First-principles data

Crystal; Symmetry; Case; Method; Remark; Result; measured
NaLaZr2O6; I-42m; -; PBE; -; lowest ω_opt(Γ) (< 0 if imaginary) -125.9 1/cm; -
Al4Sb3P; P-43m; -; PBEsol; -; "shear modulus (VRH average) 32.32 GPa; E_VRH 82.24 GPa; second-order elastic constant C11 90.32 GPa; second-order elastic constant C12 45.23 GPa; second-order elastic constant C44 41.13 GPa"; -
Mg-La compound Mg7La; P4/mmm, tetragonal; +1% equibiaxial strain in (001); SevenNet-l3i5 (machine-learned potential); without LO-TO splitting; ω_max(Γ) 205 1/cm; -
CuSn3O4; P4mm; at 3 GPa; PBE+U; -; magnetic moment 0.1 μB per atom; -
ordered Ta0.5Nb0.5Sb; Imm2, orthorhombic; -1.6% equibiaxial strain in (100); PBEsol; -; volume 20 A^3/atom; -
Pd-Ni compound PdNi; R-3m, rhombohedral; CuPt-type starting geometry; MEAM (force field); -; relative energy E_rel (reference: R-3m structure) -0.33 meV atom⁻¹; -
CuGaO2; P3m1; -; PW91; -; magnetic moment 0.0 μB per atom; -
magnesium tin nitride MgSnN2; R3m, rhombohedral; (11-20) plane strained biaxially by +3%, remaining dimensions unchanged; PBEsol; -; calculated E_gap 0.0 eV; unstrained MgSnN2 (alloy, Fm-3m): band gap 2.3 eV
K2PdC2; P-3m1; -; rSCAN; doubtful; hole eff. mass (directional harmonic avg.) 0.756 m_e; -
Al2CS; R3m, rhombohedral; -3% equibiaxial strain in (0001); PBE; -; "cell length a 3.352 Å; cell parameter along the c axis 18.46 Å; calculated density 2.720 g/cm3; average nearest-neighbor distance 2.019 Å; minimum first-shell distance around C 1.907 Å; distance from C to its farthest first-shell neighbor 1.972 Å"; -
fcc Co; -; -; PBE; doubtful; "calculated density 9.540 g/cm3; average nearest-neighbor distance 2.439 Å; cell length a 3.449 Å; mean Co-site bond distance (CN = 12) 2.439 Å"; density 8.8 g/cm³ (fcc, 298 K), a = 3.55 Å (β, fcc)
Li2Fe3TeO8; P63mc; +2.25% biaxial strain in the (0001) plane, other dimensions held; MACE-MPA-0 (machine-learned potential); -; "ΔE vs. the undeformed cell 8.839 meV atom⁻¹; average of the two in-plane principal stresses (tension taken as positive) 5.432 GPa"; -
ordered Mg0.8Zn0.2O; I4/mmm, tetragonal; -; MACE-MPA-0 (machine-learned potential); -; "second-order elastic constant C44 120.8 GPa; polycrystalline Poisson's ratio ν (Hill average) 0.231; aggregate compressional wave velocity V_P 8.346 km/s; transverse acoustic velocity v_T in polycrystalline form 4.939 km/s; Debye temperature derived from elastic moduli 762.0 K"; -
rutile SnO2; -; -; HSE06@PBE; -; calculated E_gap 2.7 eV; band gap 3.6 eV (rutile, direct, low temperature)
chromium nitride CrN; I4/mmm, tetragonal; uniaxial strain ∥ [001]: +2%; r²SCAN+rVV10; doubtful; density of states N(E) averaged over approximately E_F ± 0.4 eV 0.141 states/eV per atom; -
indium gallium aluminum phosphide InGaAl2P4; Amm2, orthorhombic; -; PBEsol; -; "calculated density 3.495 g/cm3; average nearest-neighbor distance 2.382 Å; cell length a 3.936 Å; b 7.885 Å; cell parameter along the c axis 11.10 Å; mean P-site bond distance (CN = 4) 2.410 Å"; -